Simulation summary

TcCuO4 (Cmcm, no. 63) by r2SCAN+U => volume 13.4 Å³/atom
Cu2TlCsGe2Se6 (P4cc, no. 103) by hybrid DFT (HSE06) => volume 30.0 Å³/atom
Sr4Sb2Se (I-42d) by r2SCAN+rVV10 => volume 33.5 Å³/atom
GaInS3 (Cc, no. 9), spin polarisation off by DFT (r2SCAN) => volume 23.8 Å³/atom
LiGaGeSe4 (I-4) by r2SCAN+rVV10 => volume 24.1 Å³/atom
Mg8Ni3Mn2O13 (P1) by r2SCAN+U => volume 9.5 Å³/atom
TaW2 (P4/mmm) by DFT (r2SCAN) => volume 16.5 Å³/atom
InY2SbO7 (Imma, no. 74) by DFT (r2SCAN) => volume 12.9 Å³/atom
Be5Cu5Pd2 (P4/nmm, no. 129) by DFT (r2SCAN) => volume 10.5 Å³/atom
PbZrDy (P4/nmm, no. 129) by DFT (r2SCAN) => volume 26.7 Å³/atom
Ga2MnS4 (I-4, no. 82) by DFT (r2SCAN) => volume 21.9 Å³/atom; vs expt.: Ga2MnS4 (C2/c): volume 20.77 Å³/atom (diffraction)
Ga5AuBe10Cu4S20 (I-4, no. 82) by DFT (r2SCAN) => volume 16.6 Å³/atom
GaCoLi2 (I-4m2, no. 119) by DFT (r2SCAN) => volume 13.1 Å³/atom
Sn2Ga4Be2SiO14 (P1, no. 1) by hybrid DFT (HSE06) => volume 9.6 Å³/atom
Ir2TaB2 (Cc, no. 9) by DFT (r2SCAN) => volume 11.5 Å³/atom
TcVSi (P-62m, no. 189) by DFT (r2SCAN) => volume 13.4 Å³/atom
ZnMgGe2As4 (P222_1, no. 17) by r2SCAN+rVV10 => volume 23.3 Å³/atom
Ta3NaN5 (Cmcm, no. 63) by DFT (r2SCAN) => volume 11.8 Å³/atom; vs expt.: volume 11.69 Å³/atom (diffraction)
SrGeAs2 (I-42d) by HSE06+D3 => volume 25.1 Å³/atom
MoSeS (P-3m1) by r2SCAN+D4 => volume 19.4 Å³/atom
Tl2AgBrCl2 (Pnma) by DFT (r2SCAN) => volume 30.3 Å³/atom
CuZn2GaS4 (I-42m) by DFT (r2SCAN) => volume 19.1 Å³/atom; vs expt.: volume 19.03 Å³/atom (299 K, diffraction)
AlPt6Mg (Fm-3m, no. 225) by DFT (r2SCAN) => volume 14.9 Å³/atom
GaCo4FeMnSi (P4/mmm, no. 123) by DFT (r2SCAN) => volume 11.1 Å³/atom
O3-NaCoO2 (R-3m) by r2SCAN+U => volume 9.3 Å³/atom
cadmoindite (In2CdS4) by DFT (r2SCAN) => volume 23.2 Å³/atom; vs expt.: volume 22.48 Å³/atom (diffraction)
stannite ZnCu2GeSe4 by DFT (r2SCAN) => volume 21.8 Å³/atom; vs expt.: volume 21.73 Å³/atom (diffraction)
Pb4MgSe5 (I4/m) by r2SCAN+rVV10 => volume 27.4 Å³/atom
Si3P4 (C2/m, no. 12) by hybrid DFT (HSE06) => volume 21.9 Å³/atom
MnPd3 (P63/mmc) by DFT (r2SCAN) => volume 14.9 Å³/atom; vs expt.: MnPd3 (I4/mmm): volume 14.83 Å³/atom (diffraction)
Ca2C (Fm-3m, no. 225) by hybrid DFT (HSE06) => volume 20.5 Å³/atom
ZrTi3Ta16N24 (P312) by DFT (r2SCAN) => volume 10.9 Å³/atom